- Fe$_2$CaCl$_8$ (space group C2/c): r²SCAN+U+rVV10 shifted to the HSE06 gap refractive index at long wavelengths 1.80, electronic permittivity 3.22, refractive index at 589 nm 1.86, birefringence at long wavelengths 0.058, birefringence at 589 nm 0.077, Abbe number 15
- K$_2$GeTe$_4$ (space group P2$_1$/c): r²SCAN+rVV10 shifted to the HSE06 gap refractive index at long wavelengths 2.66, electronic permittivity 7.07, refractive index at 589 nm 3.34, birefringence at long wavelengths 0.264, birefringence at 589 nm 0.511, onset of direct absorption at 1 per μm 1.89 eV
- PuTl$_3$Cl$_6$ (space group P2$_1$/c): r²SCAN+rVV10 shifted to the HSE06 gap refractive index at long wavelengths 1.83, electronic permittivity 3.37, refractive index at 589 nm 1.87, birefringence at long wavelengths 0.034, birefringence at 589 nm 0.037, Abbe number 39
- ThPbLi$_2$Br$_8$ (space group P$\bar{1}$): r²SCAN+rVV10 shifted to the HSE06 gap refractive index at long wavelengths 1.92, electronic permittivity 3.67, refractive index at 589 nm 1.97, birefringence at long wavelengths 0.078, birefringence at 589 nm 0.091, Abbe number 23
- NiS$_6$F$_2$ (space group C2/m): r²SCAN+rVV10 shifted to the HSE06 gap refractive index at long wavelengths 2.35, electronic permittivity 5.50, refractive index at 589 nm 2.47, birefringence at long wavelengths 0.479, birefringence at 589 nm 0.578, onset of direct absorption at 1 per μm 2.63 eV
- α-tin monoselenide: r²SCAN+rVV10 shifted to the HSE06 gap refractive index at long wavelengths 3.84, electronic permittivity 14.7, refractive index at 589 nm 5.10, birefringence at long wavelengths 0.189, birefringence at 589 nm 0.691, onset of direct absorption at 1 per μm 1.41 eV; vs measured: refractive index = 3.8 (at 589 nm), electronic permittivity = 16 (single crystal, along c, 295 K, far-infrared reflectance)
- FeLa$_4$Sb$_2$S$_{10}$ (space group Pbcm): r²SCAN shifted to the HSE06 gap refractive index at long wavelengths 2.70, electronic permittivity 7.32, refractive index at 589 nm 2.97, birefringence at long wavelengths 0.103, birefringence at 589 nm 0.477, onset of direct absorption at 1 per μm 2.03 eV
- PaAcBa$_2$As$_4$ (space group P2/m): r²SCAN shifted to the HSE06 gap + SOC refractive index at long wavelengths 3.49, electronic permittivity 12.2, refractive index at 589 nm 3.21, birefringence at long wavelengths 0.245, birefringence at 589 nm 0.073, onset of direct absorption at 1 per μm 0.77 eV
- AmKRb$_2$Cl$_6$ (space group R$\bar{3}$m): r²SCAN+rVV10 shifted to the HSE06 gap refractive index at long wavelengths 1.54, electronic permittivity 2.37, refractive index at 589 nm 1.56, birefringence at long wavelengths 0.009, birefringence at 589 nm 0.010, Abbe number 49
- NpCd$_2$CsBr$_8$ (space group P$\bar{3}$): r²SCAN+rVV10 shifted to the HSE06 gap refractive index at long wavelengths 1.83, electronic permittivity 3.35, refractive index at 589 nm 1.87, birefringence at long wavelengths 0.046, birefringence at 589 nm 0.055, Abbe number 27
- RbCrUO6 (space group P21/c): r²SCAN+U shifted to the HSE06 gap refractive index at long wavelengths 1.94, electronic permittivity 3.75, refractive index at 589 nm 2.00, birefringence at long wavelengths 0.107, birefringence at 589 nm 0.095, Abbe number 21
- xenotime thulium orthophosphate: r²SCAN shifted to the HSE06 gap refractive index at long wavelengths 1.73, electronic permittivity 3.00, refractive index at 589 nm 1.74, birefringence at long wavelengths 0.069, birefringence at 589 nm 0.071, Abbe number 77; vs measured: refractive index = 1.849 (at 589 nm, along c)
- ScAuTe$_2$ (space group P$\bar{4}$2$_1$m): r²SCAN shifted to the HSE06 gap + SOC refractive index at long wavelengths 3.90, electronic permittivity 15.2, refractive index at 589 nm 4.80, birefringence at long wavelengths 0.336, birefringence at 589 nm 0.753, onset of direct absorption at 1 per μm 0.70 eV
- YSmRb$_2$Te$_4$ (space group P2/m): r²SCAN+rVV10 shifted to the HSE06 gap refractive index at long wavelengths 2.47, electronic permittivity 6.11, refractive index at 589 nm 2.78, birefringence at long wavelengths 0.154, birefringence at 589 nm 0.291, onset of direct absorption at 1 per μm 2.76 eV
- MgBaS$_2$ (space group P2$_1$/c): r²SCAN+rVV10 shifted to the HSE06 gap refractive index at long wavelengths 2.15, electronic permittivity 4.62, refractive index at 589 nm 2.23, birefringence at long wavelengths 0.012, birefringence at 589 nm 0.015, Abbe number 20
- BiBa$_2$SbO$_6$ (space group C2/m): r²SCAN shifted to the HSE06 gap refractive index at long wavelengths 2.15, electronic permittivity 4.64, refractive index at 589 nm 2.23, birefringence at long wavelengths 0.024, birefringence at 589 nm 0.027, Abbe number 19
- FeNaAs$_2$O$_7$ (space group C2): r²SCAN+U shifted to the HSE06 gap refractive index at long wavelengths 1.83, electronic permittivity 3.35, refractive index at 589 nm 1.87, birefringence at long wavelengths 0.035, birefringence at 589 nm 0.036, Abbe number 25
- Ca$_3$SrS$_4$ (space group Cmmm): r²SCAN shifted to the HSE06 gap refractive index at long wavelengths 2.11, electronic permittivity 4.47, refractive index at 589 nm 2.19, birefringence at long wavelengths 0.001, birefringence at 589 nm 0.001, Abbe number 19
- TaHfLaO$_6$ (space group P$\bar{3}$1c): r²SCAN shifted to the HSE06 gap refractive index at long wavelengths 1.99, electronic permittivity 3.94, refractive index at 589 nm 2.02, birefringence at long wavelengths 0.071, birefringence at 589 nm 0.075, Abbe number 40
- Li$_6$HoB$_3$O$_9$ (space group P2$_1$/c): r²SCAN shifted to the HSE06 gap refractive index at long wavelengths 1.62, electronic permittivity 2.61, refractive index at 589 nm 1.63, birefringence at long wavelengths 0.055, birefringence at 589 nm 0.056, Abbe number 68
- Cr3(PO4)2 (space group P-1): r²SCAN+U shifted to the HSE06 gap refractive index at long wavelengths 1.74, electronic permittivity 3.02, refractive index at 589 nm 1.76, birefringence at long wavelengths 0.048, birefringence at 589 nm 0.050, Abbe number 50
- NpHgTl$_2$I$_6$ (space group R3): r²SCAN+rVV10 shifted to the HSE06 gap refractive index at long wavelengths 2.22, electronic permittivity 4.91, refractive index at 589 nm 2.31, birefringence at long wavelengths 0.076, birefringence at 589 nm 0.078, onset of direct absorption at 1 per μm 1.68 eV
- Y2O2Se (space group I4/mmm): r²SCAN shifted to the HSE06 gap refractive index at long wavelengths 2.32, electronic permittivity 5.40, refractive index at 589 nm 2.43, birefringence at long wavelengths 0.201, birefringence at 589 nm 0.261, Abbe number 16
- PuLaH$_2$Cl$_4$ (space group P$\bar{6}$m2): r²SCAN+rVV10 shifted to the HSE06 gap refractive index at long wavelengths 1.86, electronic permittivity 3.47, refractive index at 589 nm 1.89, birefringence at long wavelengths 0.110, birefringence at 589 nm 0.121, Abbe number 42
- AgMnP2O7 (space group P21/c): r²SCAN+U shifted to the HSE06 gap refractive index at long wavelengths 1.85, electronic permittivity 3.42, refractive index at 589 nm 1.93, birefringence at long wavelengths 0.087, birefringence at 589 nm 0.116, Abbe number 8.9
- InFeRbF$_6$ (space group C2): r²SCAN+U shifted to the HSE06 gap refractive index at long wavelengths 1.43, electronic permittivity 2.04, refractive index at 589 nm 1.44, birefringence at long wavelengths 0.016, birefringence at 589 nm 0.018, Abbe number 62
- Na3Mg2TcO6 (space group C2/m): r²SCAN shifted to the HSE06 gap refractive index at long wavelengths 2.26, electronic permittivity 5.12, refractive index at 589 nm 1.61, birefringence at long wavelengths 0.491, birefringence at 589 nm 1.366, onset of direct absorption at 1 per μm 1.62 eV
- C$_4$H$_5$ON$_2$I (space group P$\bar{1}$): r²SCAN+rVV10 shifted to the HSE06 gap refractive index at long wavelengths 1.78, electronic permittivity 3.17, refractive index at 589 nm 1.82, birefringence at long wavelengths 0.345, birefringence at 589 nm 0.377, Abbe number 31
- C$_{15}$H$_{18}$N$_2$O$_4$ (space group P$\bar{1}$): r²SCAN+rVV10 shifted to the HSE06 gap refractive index at long wavelengths 1.87, electronic permittivity 3.48, refractive index at 589 nm 2.09, birefringence at long wavelengths 0.723, birefringence at 589 nm 1.184, onset of direct absorption at 1 per μm 2.74 eV
- AuOF (space group R-3): r²SCAN shifted to the HSE06 gap refractive index at long wavelengths 2.01, electronic permittivity 4.03, refractive index at 589 nm 2.10, birefringence at long wavelengths 0.036, birefringence at 589 nm 0.026, Abbe number 14
- BaSr2Bi2 (space group P-3m1): r²SCAN+rVV10 shifted to the HSE06 gap refractive index at long wavelengths 2.93, electronic permittivity 8.56, refractive index at 589 nm 4.08, birefringence at long wavelengths 0.076, birefringence at 589 nm 0.090, onset of direct absorption at 1 per μm 1.59 eV
- In$_2$Mg$_3$S$_6$ (space group R3): r²SCAN+rVV10 shifted to the HSE06 gap refractive index at long wavelengths 2.14, electronic permittivity 4.57, refractive index at 589 nm 2.23, birefringence at long wavelengths 0.017, birefringence at 589 nm 0.021, onset of direct absorption at 1 per μm 3.18 eV